Simulation summary

formula; space group; experimental value; theory; result
layered perovskite Sr2RuO4; I4/mmm; C33 = 257.2 GPa (tetragonal layered perovskite, single crystal, 4 K, resonant ultrasound spectroscopy), C44 = 69.5 GPa (tetragonal layered perovskite, single crystal, 4 K, resonant ultrasound spectroscopy), C66 = 65.5 GPa (tetragonal layered perovskite, single crystal, 4 K, resonant ultrasound spectroscopy); SCAN; "elastic constant C33 273 GPa; elastic constant C44 66.6 GPa; elastic constant C66 59.1 GPa"
Ca2Fe2O5; Pnma; formation enthalpy = -2130.1 kJ/mol (298 K); r2SCAN+D3; formation energy -2.46 eV/atom
K2Cd(CN)4; Fd-3m; -; B3LYP; "elastic constant C33 20.9 GPa; elastic constant C44 3.3 GPa; elastic constant C66 3.3 GPa"
cubic scandium(III) fluoride; -; -; r2SCAN0; "isotropic shear modulus 45.4 GPa; isotropic Young's modulus 119 GPa; isotropic Poisson's ratio 0.307; elastic constant C11 269 GPa; elastic constant C12 19.5 GPa; elastic constant C13 19.5 GPa"